At the r2SCAN+D4 level, B11 AgZr (P4/nmm) shows a lattice constant a of 3.471 Å and a lattice constant c of 6.592 Å. Experimentally, it has a = 3.468, c = 6.603 Å (diffraction). At the PBE level, the manganese tungsten oxide MnWO₄ (P2/c) shows a lattice constant a of 4.793 Å, a lattice constant b of 5.813 Å, a lattice constant c of 5.019 Å and a cell angle β of 91.18 degrees. Measurements on it find a = 4.83, b = 5.76, c = 4.998 Å (300 K, neutron powder diffraction, on the paper's own axes). At the PBE level, the thallium gallium telluride TlGaTe₂ (I4/mcm) shows a lattice constant a of 8.647 Å and a lattice constant c of 6.929 Å. As measured, it has a = 8.429, c = 6.865 Å (diffraction). According to vdW-DF2, hcp Zn (remark: it relaxed far from the starting structure) has a lattice constant a of 2.678 Å and a lattice constant c of 6.318 Å. In the lab, Zn (P63/mmc) shows a = 2.66, c = 4.93 Å. At the vdW-DF3-opt2 level, OsAl₂ intermetallic (I4/mmm) shows a lattice constant a of 3.171 Å and a lattice constant c of 8.300 Å. Experimentally, it has a = 3.162, c = 8.302 Å (MoSi2 type). At the rVV10 level, the cesium palladium selenide Cs₂PdSe₈ (I4₁/acd) shows a lattice constant a of 15.110 Å and a lattice constant c of 12.939 Å. At the PBEsol level, CeCu2Si2 (I4/mmm) shows a lattice constant a of 4.032 Å and a lattice constant c of 9.701 Å. As measured, it has a = 4.1, c = 9.91 Å (X-ray powder diffraction). At the revPBE+D3 level, InHg₇S₆Cl₅ (P1̄) shows a lattice constant a of 7.441 Å, a lattice constant b of 10.269 Å, a lattice constant c of 13.787 Å, a cell angle α of 108.62 degrees, a cell angle β of 105.28 degrees and a cell angle γ of 93.85 degrees. According to PBEsol, Ca4PrO(BO3)3 (Cm) has a lattice constant a of 8.110 Å, a lattice constant b of 15.932 Å, a lattice constant c of 3.599 Å and a cell angle β of 101.34 degrees. In the lab, it shows a = 8.135, b = 16.067, c = 3.602 Å (295 K, powder XRD, on the paper's own axes). At the HSE06+D3 level, Ba3V2O8 (R-3m) shows a lattice constant a of 5.720 Å and a lattice constant c of 21.093 Å. When Ba3V2O8 (R-3m) is measured, a = 5.781, c = 21.289 Å (powder X-ray diffraction). According to B3LYP, aragonite CaCO3 (Pnma) has a lattice constant a of 5.835 Å, a lattice constant b of 4.998 Å and a lattice constant c of 8.017 Å. Experimentally, CaCO3 (Pnma) has a = 5.743, b = 4.962, c = 7.969 Å (diffraction, on the paper's own axes). At the SCAN level, c-Zr₃N₄ shows a lattice constant a of 6.770 Å. When it is measured, a = 6.74 Å (cubic (c-Zr3N4)). At the PBEsol level, orthorhombic EuF₃ shows a lattice constant a of 6.592 Å, a lattice constant b of 6.995 Å and a lattice constant c of 4.357 Å. Experimentally, EuF3 (Pnma) has a = 6.616, b = 7.013, c = 4.392 Å (diffraction, on the paper's own axes). According to vdW-DF-cx, orthorhombic ZnGeN₂ (Pna2₁) has a lattice constant a of 5.453 Å, a lattice constant b of 6.424 Å and a lattice constant c of 5.200 Å. In experiments on ZnGeN2 (Pna21), a = 6.44, b = 5.467, c = 5.191 Å (ordered orthorhombic, wurtzite-derived, Pna21 setting, x-ray diffraction, on the paper's own axes). At the r2SCAN0 level, Rh2TiSn (I4/mmm) shows a lattice constant a of 4.093 Å and a lattice constant c of 7.233 Å. According to PBEsol, Sn₂ZnSr₂OS₆ (P4̄2₁m) has a lattice constant a of 9.626 Å and a lattice constant c of 6.277 Å. As measured, it has a = 9.664, c = 6.33 Å (tetragonal). According to HSEsol, 9R-RuBaO₃ has a lattice constant a of 5.687 Å and a lattice constant c of 21.311 Å. Experimentally, RuBaO3 (R-3m) has a = 5.75, c = 21.6 Å (9R, ceramic). According to RPBE, α-ZrSi (Pnma) has a lattice constant a of 7.056 Å, a lattice constant b of 3.824 Å and a lattice constant c of 5.352 Å. Experiment gives it a = 6.968, b = 3.778, c = 5.291 Å (diffraction, on the paper's own axes). At the r2SCAN+D3 level, B2 OsTi (Pm3̄m) shows a lattice constant a of 3.067 Å. Experimentally, it has a = 3.07 Å (CsCl type). At the RPBE level, hexagonal perovskite MgBa₃Sb₂O₉ shows a lattice constant a of 5.985 Å and a lattice constant c of 14.810 Å. When it is measured, a = 5.844, c = 14.409 Å (diffraction). According to SCAN, ScAg₂ intermetallic (I4/mmm) has a lattice constant a of 3.513 Å and a lattice constant c of 8.868 Å. In experiments on it, a = 3.519, c = 8.992 Å (MoSi2 type). According to vdW-DF2, anatase (TiO₂) has a lattice constant a of 3.845 Å and a lattice constant c of 9.837 Å. In experiments on it, a = 3.8 Å (anatase, XRD). At the HSE06 level, NaSi₃BO₈ (P1̄) shows a lattice constant a of 6.828 Å, a lattice constant b of 7.231 Å, a lattice constant c of 7.465 Å, a cell angle α of 115.01 degrees, a cell angle β of 100.80 degrees and a cell angle γ of 106.96 degrees. Experiment gives it a = 7.839, b = 12.373, c = 6.807 Å (triclinic feldspar, B ordered in T1o, single crystal, 300 K, C-1 setting, single-crystal X-ray diffraction, on the paper's own axes). According to PBE+D3, double perovskite NbInCa₂O₆ has a lattice constant a of 5.516 Å, a lattice constant b of 5.736 Å, a lattice constant c of 9.673 Å and a cell angle β of 124.94 degrees.